QSGW with the vertex run on Cd4SeS3 (Pmn21) finished: QP energy gap at the vertex-corrected QSGW level = 2.55 eV, vertex-corrected QSGW direct band gap = 2.55 eV
QSGW with the vertex run on AgHg2AlS4 (I-42m) finished: QP energy gap at the vertex-corrected QSGW level = 1.89 eV, vertex-corrected QSGW direct band gap = 1.89 eV
QSGW with the vertex run on α-GeTe (R3m) finished: QP energy gap at the vertex-corrected QSGW level = 0.79 eV, vertex-corrected QSGW direct band gap = 0.98 eV; vs measured: optical gap = 0.5 eV
QSGW with the vertex run on rock-salt PbTe finished: QP energy gap at the vertex-corrected QSGW level = 1.24 eV, vertex-corrected QSGW direct band gap = 1.24 eV; vs measured: band gap = 0.29 eV (powder, diffuse reflectance), smallest direct gap = 0.32 eV (rocksalt, 300 K)
QSGW with the vertex run on bismuth scandium oxide BiScO4 (I41md) finished: QP energy gap at the vertex-corrected QSGW level = 2.32 eV, vertex-corrected QSGW direct band gap = 2.32 eV
QSGW with the vertex run on InGeSe3 (P-31m) finished: QP energy gap at the vertex-corrected QSGW level = 1.87 eV, vertex-corrected QSGW direct band gap = 2.16 eV
QSGW with the vertex run on kesterite AgCuZnSnSe4 finished: QP energy gap at the vertex-corrected QSGW level = 0.96 eV, vertex-corrected QSGW direct band gap = 0.96 eV; vs measured: AgCuZnSnSe4 (alloy, I-4): band gap = 1.12 eV (film)
QSGW with the vertex run on wurtzite MgSe (P63mc) finished: QP energy gap at the vertex-corrected QSGW level = 4.64 eV, vertex-corrected QSGW direct band gap = 4.64 eV; vs measured: MgSe (zincblende, F-43m): band gap = 4.0 eV
QSGW with the vertex run on chalcopyrite ZnSiAs2 finished: QP energy gap at the vertex-corrected QSGW level = 2.03 eV, vertex-corrected QSGW direct band gap = 2.03 eV; vs measured: band gap = 1.7 eV (chalcopyrite, 298 K), smallest direct gap = 2.12 eV (300 K, reflectance spectra)
QSGW with the vertex run on barium zinc oxide Ba2ZnO3 (C2/c) finished: QP energy gap at the vertex-corrected QSGW level = 5.97 eV, vertex-corrected QSGW direct band gap = 5.97 eV
QSGW with the vertex run on cesium zinc phosphide CsZnP (P63/mmc) finished: QP energy gap at the vertex-corrected QSGW level = 1.52 eV, vertex-corrected QSGW direct band gap = 1.88 eV
QSGW with the vertex run on HfOS (P213) finished: QP energy gap at the vertex-corrected QSGW level = 4.56 eV, vertex-corrected QSGW direct band gap = 5.29 eV
QSGW with the vertex run on Ag3AsSe4 (Pmn21) finished: QP energy gap at the vertex-corrected QSGW level = 1.17 eV, vertex-corrected QSGW direct band gap = 1.17 eV
QSGW with the vertex run on CaSnTeO6 (P312) finished: QP energy gap at the vertex-corrected QSGW level = 6.16 eV, vertex-corrected QSGW direct band gap = 6.42 eV